Q: What does DFT (r2SCAN) give for W2As3 in C2/m, No. 12?
A: The volume is 18 Å³ per atom.

Task: estimate the hybrid DFT (HSE06) result for Cs2SrBe2F8 in R-3m.
Answer: volume 16 Å³ per atom

Q: What does DFT (r2SCAN) give for Au9InSn2 in P-6m2, No. 187 (biaxially strained by -3% in the (0001) plane)?
A: The volume is 20 Å³ per atom.

Task: estimate the hybrid DFT (HSE06) result for Ba5Ga6 in P-6m2.
Answer: volume 31 Å³ per atom

Q: What does DFT (r2SCAN) give for Nb8In in I4/mmm, No. 139?
A: The volume is 18 Å³ per atom.

Q: What does r2SCAN+D3(BJ) give for NbW2S6 in Cm, No. 8?
A: The volume is 18 Å³ per atom.

Task: estimate the hybrid DFT (HSE06) result for β-SnS in Cmcm, No. 63 (biaxially strained by +2% in the (001) plane).
Answer: volume 25 Å³ per atom
Experimentally, unstrained SnS (Pnma) has a volume of 24.19 Å³/atom (diffraction).

Q: What does DFT (r2SCAN) give for TiSn3S4Te4 in C2, No. 5 (biaxially strained by +1.5% in the (100) plane)?
A: The volume is 28 Å³ per atom.

Q: What does PBEsol+D3(BJ)-ATM give for UAuGa in P63/mmc?
A: The volume is 18 Å³ per atom.

Q: What does DFT (PBEsol) give for OsAlO4 in P21/c, No. 14 (remark: doubtful)?
A: The volume is 10 Å³ per atom.

Task: estimate the PET-MAD-S 1.6+D3(BJ) (machine-learned potential) result for In3Al2Sb2As3 in Imm2, No. 44.
Answer: volume 28 Å³ per atom

Q: What does DFT (r2SCAN) give for Zr3MoRu2Si3 in Amm2, No. 38 (uniaxially strained by -1.5% along [001])?
A: The volume is 16 Å³ per atom.

Task: estimate the PET-OMat-S (machine-learned potential) result for Sc2Mg3Ge in Pm, No. 6.
Answer: volume 21 Å³ per atom

Q: What does DFT (PBEsol) give for Ge2SnC2 in C2/m?
A: The volume is 15 Å³ per atom.

Q: What does PET-MAD-S 1.6 (machine-learned potential) give for ordered YTe0.5S0.5 in R3m, No. 160?
A: The volume is 25 Å³ per atom.

Task: estimate the DFT-LDA result for GaSF in P3m1, No. 156 (pressurized to 1 GPa).
Answer: volume 18 Å³ per atom